DFT results

## MnCo2Sn in Fm-3m, +1.5% biaxial strain in the (001) plane
HSE results
remark: doubtful
V/N: 15.2 Å³ per atom
expt.: unstrained MnCo2Sn (Fm-3m): volume 13.57 Å³/atom (diffraction)

## Ti2AlN in P6_3/mmc, -1% biaxial strain in the (0001) plane
optB86b-vdW results
V/N: 12.9 Å³ per atom

## Ga3AlN3As in R3m
PET-OMat-S (machine-learned potential) results
V/N: 14.1 Å³ per atom

## Ag2InBO4 in I-4
SevenNet-0 (machine-learned potential) results
V/N: 13.0 Å³ per atom

## CsRbCd2P2 in P-3m1
GGA-PBEsol results
V/N: 30.5 Å³ per atom

## Ta5MoN6 in P-62m
GGA-PBEsol results
V/N: 10.5 Å³ per atom

## Al3InSe4 in Pm-3m, +1.6% uniaxial strain along [110]
GGA-PBEsol results
V/N: 21.1 Å³ per atom

## zinc-blende HgTe, at 8 GPa
TM results
V/N: 30.3 Å³ per atom
expt.: HgTe (F-43m) at ambient pressure: volume 34.01 Å³/atom (diffraction)

## Rb2AuBi in Cmcm
MACE-MPA-0 (machine-learned potential) results
V/N: 40.8 Å³ per atom

## In2GaAsPSb in Cm
HISS results
V/N: 26.9 Å³ per atom

## fcc Ir in Fm-3m, -0.8% uniaxial strain along [110]
GFN1-xTB (tight binding) results
V/N: 15.2 Å³ per atom
expt.: unstrained Ir (Fm-3m): volume 14.15 Å³/atom (diffraction)

## BaLaAuTe3 in P21/m
r²SCAN results
remark: doubtful: this method may have relaxed the cell to another structure than the given one
V/N: 36.3 Å³ per atom

## Y2AlC in R-3m
r²SCAN results
V/N: 21.9 Å³ per atom

## AgHg2InSe4 in I-42m, -3% biaxial strain in the (001) plane
PET-MAD-S 1.6 (machine-learned potential) results
V/N: 28.4 Å³ per atom

## Ba2PtCuN in P4/mmm
HSEsol results
V/N: 24.4 Å³ per atom

## Sr2NiCu in R3m
MACE-MPA-0 (machine-learned potential) results
V/N: 30.6 Å³ per atom

## Ba3NiO4 in I4/mmm
r²SCAN results
V/N: 17.3 Å³ per atom

## YZrBi in P4/nmm
optB88-vdW results
V/N: 26.9 Å³ per atom

## GaAl2BAs4 in P3m1
LDA results
V/N: 20.1 Å³ per atom

## Ti6C in Cmmm
HSE results
V/N: 15.5 Å³ per atom

## GaAl4BAs6 in Cm
GFN1-xTB (tight binding) results
V/N: 20.4 Å³ per atom

## RbLaSnBr6 in P312, +1% biaxial strain in the (11-20) plane
r²SCAN results
V/N: 42.2 Å³ per atom

## ZrTi5O3 in P31m
LDA results
V/N: 12.3 Å³ per atom

## wurtzite InAs in P63mc, -1.6% uniaxial strain along [0001]
GFN1-xTB (tight binding) results
V/N: 27.9 Å³ per atom
expt.: unstrained InAs (F-43m): volume 27.79 Å³/atom (diffraction)

## cubic perovskite SrFeO3
GGA-PBEsol results
V/N: 10.8 Å³ per atom

## Hf2NbAu in P4/mmm
r²SCAN results
V/N: 19.5 Å³ per atom

## SOBr2 in P2_1/m
r2SCAN+D3(BJ)-ATM results
V/N: 27.1 Å³ per atom

## InGaAl6N8 in P3m1
r2SCAN+SOC results
V/N: 11.1 Å³ per atom

## MgAu4Sn in F-43m
SevenNet-0 (machine-learned potential) results
V/N: 20.6 Å³ per atom

## ZrPdP in P-62m
vdW-DF-C09 results
V/N: 15.8 Å³ per atom

## ScGaAlN3 in P3m1, +1.5% biaxial strain in the (0001) plane
PET-MAD-S 1.6 (machine-learned potential) results
V/N: 9.9 Å³ per atom

## Cs2Be2Br3Cl3 in P1
optPBE-vdW results
V/N: 31.5 Å³ per atom